Simulation summary

MgZrN2 (space group R3m) / r²SCAN / heat of formation -1.52 eV/atom
NiAg6Au17 (space group P-62m) / r²SCAN / heat of formation -0.02 eV/atom
MoSe2 (molybdenum diselenide) (space group P-6m2) / HSE06+D3 / heat of formation -0.71 eV/atom; vs measured: MoSe2 (P63/mmc): formation enthalpy -234.4 kJ/mol (298 K, fluorine combustion calorimetry)
KNaLaTaO5 (space group P4/nmm) / r²SCAN / heat of formation -3.01 eV/atom
Ti2NbB4 (space group Imm2) / r²SCAN / heat of formation -0.98 eV/atom
LiBiO3 (lithium bismuthate) (space group R-3) / HSE / heat of formation -1.13 eV/atom
K2HfMo2O9 (space group P42/m) / r2SCAN+U+rVV10 / heat of formation -2.38 eV/atom
In5Bi2 (space group C2/m) / r2SCAN+rVV10 / heat of formation 0.04 eV/atom
cubic antiperovskite Mg3AsN / r2SCAN+rVV10 / heat of formation -0.92 eV/atom
HgZn3Te4 (space group P-43m) / r²SCAN / heat of formation -0.47 eV/atom
TaW4 (space group I4/m) / r²SCAN / heat of formation -0.08 eV/atom
GaCr2RhO6 (space group C2/c) / HSE / heat of formation -1.87 eV/atom
CuIn11W12O48 (space group Cm) / r2SCAN+U / heat of formation -2.04 eV/atom
Zn2Be3Te5 (space group Cmc21) / r²SCAN / heat of formation -0.48 eV/atom
Bi3Sb2Br15 (space group Cmc21) / r2SCAN+rVV10 / heat of formation -0.74 eV/atom
Zr4PbB2N2 (space group P-6m2) / GGA-PBEsol / heat of formation -1.23 eV/atom
BaLu2Te4 (space group Pnma) / r²SCAN / heat of formation -1.75 eV/atom
Zr2Ga (space group P63/mmc) / r²SCAN / heat of formation -0.49 eV/atom; vs measured: Zr2Ga (I4/mcm): formation enthalpy -160.2 kJ/mol (powder, high-temperature direct synthesis calorimetry)
hexagonal GeSb4Te7 (space group P-3m1) / r2SCAN+D4 / heat of formation -0.11 eV/atom; vs measured: formation enthalpy -135.32 kJ/mol, or -0.11687 eV/atom (layered tetradymite-like, 298 K, silver-saturated, extrapolated from 455-505 K, EMF of galvanic cells)
Na2TiO3 (space group Cmc21) / r²SCAN / heat of formation -2.63 eV/atom; vs measured: Na2TiO3 (A): formation enthalpy -1576.1 kJ/mol (298 K)
MgAgAl (space group Cmcm) / r²SCAN / heat of formation -0.15 eV/atom
Ga2Ge2O7 (space group C2/c) / r²SCAN / heat of formation -1.91 eV/atom
K3GeTe3 (space group C2/c) / r2SCAN+rVV10 / heat of formation -0.95 eV/atom
Cs11NaMg2Ge16 (space group P21) / r²SCAN / heat of formation -0.28 eV/atom